First-principles data

Within r²SCAN, RuMo2B2 in Pnnm is found to have a net magnetic moment μ of 0.00 μ_B/atom.
tetragonal lead titanate in P4mm was studied in G0W0 with spin-orbit coupling, where its computed E_gap equals 3.48 eV.
X2-scandium oxyorthosilicate was studied in DD-r2SCANH, where its bandgap difference (lowest direct − fundamental, DD-r2SCANH) equals 0.00 eV.
anti-Th3P4-type Y4Sb3 was studied in r²SCAN, where its atomic volume equals 28.1 Å³/atom. Experiment gives Y4Sb3 (I-43d) a volume of 26.47 Å³/atom (diffraction).
SC16 gallium arsenide in Pa-3 was studied in r²SCAN, where its bulk elastic modulus equals 68 GPa. Measurements on GaAs (F-43m) find a bulk modulus of 75.3 GPa (293 K).
Within r²SCAN, the (100) surface of Ga24Ge5O46(CO2) in P2/m is found to have a surface energy γ of 1.21 J m-2.
the Sb4TeS2 (10-11) surface in R-3m was studied in r2SCAN+D4, where its surface energy γ equals 0.40 J m-2.
Within r²SCAN, TiGe15Te8Se8 in P1 is found to have a formation energy of -0.13 eV per atom.
zinc orthovanadate (Zn3V2O8) in Cmce (ion: Cu, by: interstitial, directions: 1) was studied in a search for hops corrected in HSE06 (with a learned potential, which alone relaxed some or all structures), where its copper interstitial migration energy along the most favorable pathway (HSE06) equals 0.75 eV.
Ti13Ba2O22 in Cc was studied in r2SCAN+U, where its net magnetic moment μ equals 0.00 μ_B/atom.
Within r²SCAN, the AuRhNb6 (3 1 2) surface in Pm-3 is found to have a WF of 3.93 eV.
HfCuGe2 in P4/nmm was studied in r2SCAN+rVV10, where its net magnetic moment μ equals 0.00 μ_B/atom.
Within r²SCAN, ordered Sr0.25Ca0.75O in C2/m is found to have a calculated density of 3.86 g/cc, a formation energy with respect to competing phases of 24 meV per atom and an E_coh of 5.56 eV per atom.
Sn6SiO8 in F-43m was studied in r²SCAN, where its atomic volume equals 18.5 Å³/atom. When Sn6SiO8 (P63mc) is measured, the volume is 18.77 Å³/atom (diffraction).
Within HSE06, SnZnCu2SeS3 in P1 is found to have a formation energy of -0.57 eV per atom.
Within r2SCAN+rVV10, niobium triselenide (NbSe3) in P21/m is found to have a bulk elastic modulus of 45 GPa.
Within r2SCAN+rVV10, a neutral Se vacancy (V_{Se}) in GaCdSbSe in Pca21 (selenium-rich environment) is found to have an E_f of 3.04 eV.
Within r²SCAN, Mo6InGd3O24 in P1 is found to have a calculated density of 5.58 g/cc, a formation energy with respect to competing phases of 17 meV per atom and an E_coh of 5.94 eV per atom.
Within r2SCAN+rVV10, the orthorhombic magnesium silicon nitride (1 1 0) surface in Pna21 (remark: may be polar) is found to have a surface energy γ of 2.61 J m-2.
The (101) surface of Ti5NbC4 in C2/m was studied in r²SCAN, where its surface energy γ equals 2.17 J m-2.
Within r²SCAN, InMg2AgSe4 in Pmn21 is found to have a shear modulus G of 15 GPa and an E of 41 GPa.
Bi5Au3Na2 in Cmc21 was studied in r2SCAN+rVV10, where its net magnetic moment μ equals 0.00 μ_B/atom.
Within r²SCAN, the (001) surface of Ti8N5 in P-4m2 (remark: on the Ti2N side of (001), next to Ti) is found to have a r²SCAN barrier height ΔE‡ for dissociating adsorbed H2 of 0.41 eV, a r2SCAN activation energy for H2 dissociation from the gas phase of 0.07 eV, a r2SCAN dissociative adsorption energy of H2 (adjacent fragments) of -1.63 eV and a r2SCAN transition-state energy for H2 dissociation of 0.07 eV.
Within r²SCAN, CdCu2SiSe4 in I-42m is found to have an atomic volume of 22.4 Å³/atom.
Within r²SCAN, a neutral O vacancy (V_{O}) in Cu2Ba2O3 in C2/m (oxygen-rich environment) is found to have an E_f of 4.48 eV.
pyrochlore cadmium pyrotantalate was studied in HSE06, where its computed direct band gap equals 4.10 eV.
CaB2C6 in Fmm2 was studied in r2SCAN+rVV10, where its formation energy equals -0.20 eV per atom.
Within r²SCAN, the Au2Ag2Pd (3 1 -1) surface in C2/m (slab: large) is found to have a hydrogen adsorption energy calculated with the r²SCAN functional of -0.16 eV, a sulfur adsorption energy calculated with the r²SCAN functional of -0.686 eV and a r2SCAN adsorption energy of H relative to that of S of 0.53 eV.
Within RPBE, Au5Sn2 in C2/c (remark: +1.29 eV and +0.93 eV on other faces) is found to have an energy of oxygen adsorption with the revised Perdew–Burke–Ernzerhof (RPBE) functional of 1.14 eV.
MgAl2O4 spinel in Fd-3m was studied in HSE06, where its minimum site-exchange energy of two unlike atoms equals 0.54 eV.
IrSn16Ca7O32 in P1 was studied in r²SCAN, where its calculated density equals 5.62 g/cc, its formation energy with respect to competing phases equals 177 meV per atom and its E_coh equals 4.89 eV per atom.
Within G₀W₀@r2SCAN, post-perovskite calcium stannate is found to have a computed G₀W₀ gap of 4.99 eV. Experimentally, CaSnO3 (Pnma) has an optical gap of 4.44 eV (at an unstated temperature).